First-principles data

Q: What does AM05 give for NaH$_2$I (Pmmn, no. 59) (remark: doubtful: it includes the strain energy of another functional's geometry)?
A: The ΔE$_f$ is -0.63 eV/atom.

Task: estimate the EAM (force field) result for AgPd2Pt5 (Amm2).
Answer: volume 15.1 Å3/atom

Task: estimate the r2SCAN result for BaSnBiTaO6 (Cm, monoclinic) (remark: without LO-TO splitting).
Answer: highest phonon wavenumber at q = 0 (without LO–TO splitting) 780 cm⁻¹

Task: estimate the PBEsol result for MgNaRbO$_2$ (C2/c, no. 15) (+3% biaxial (001) strain at constant perpendicular cell length).
Answer: total (electronic + ionic) dielectric constant 15.1

Q: What does HSE06 give for InPd$_3$ (Pm$\bar{3}$m, no. 221) (uniaxial [110] strain of -0.8%)?
A: The lowest zone-center optical phonon frequency (negative if imaginary) is 116.1 cm⁻¹.

Task: estimate the LDA result for AlGa$_2$N$_3$ (I$\bar{4}$m2, no. 119) (P = 5 GPa).
Answer: calculated minimum vertical band gap 2.801 eV
In experiments on AlGa2N3 (alloy, P63mc), the band gap is 4.09 eV (film, photoluminescence peak).

Q: What does HSE06 give for Hf2ZrN (Cmmm) (-1.2% uniaxial strain along [010])?
A: The calculated band gap is 0.00 eV.

Task: estimate the r2SCAN result for Sn3Ge2Si3 (P3m1).
Answer: ΔE$_f$ 0.18 eV/atom

Task: estimate the r2SCAN+D4 result for PNSe (P3$_2$, no. 145) (remark: without LO-TO splitting).
Answer: highest phonon wavenumber at q = 0 (without LO–TO splitting) 1185 cm⁻¹

Task: estimate the HSE06 result for Ge$_3$S$_2$Se$_3$Te (P3m1, no. 156) (lattice fixed to that of Hf$_3$S$_2$Se$_3$Te).
Answer: mean density of states in a window of roughly ±0.2 eV centred on E$_F$ 0.323 states/eV per atom

Task: estimate the evGW@r2SCAN result for scheelite-type YAsO$_4$.
Answer: calculated band gap 7.79 eV

Task: estimate the HSEsol result for Ni$_3$Sb (Pm$\bar{3}$m, no. 221).
Answer: calculated band gap 0.00 eV

Task: estimate the PBEsol result for Cd$_3$Be$_2$Se$_5$ (R3m, no. 160).
Answer: Θ$_D$ (elastic) 226.2 K

Q: What does PBEsol give for ZnRuSr$_2$O$_6$ (I4/m, no. 87)?
A: The C$_{44}$ is -13.40 GPa and the maximum local spin moment is 1.058 μ_B.

Q: What does HSE06 give for SnZnAg$_2$S$_4$ (I$\bar{4}$2m, no. 121) (+1% biaxial strain parallel to (001)) (remark: without LO-TO splitting)?
A: The highest phonon wavenumber at q = 0 (without LO–TO splitting) is 339 cm⁻¹.

Q: What does PBEsol give for In$_3$ZnAg$_4$La$_2$ (Amm2, no. 38) ([100], [010] shear strain component = +4.5%)?
A: The lowest zone-center optical phonon frequency (negative if imaginary) is 15.57 cm⁻¹.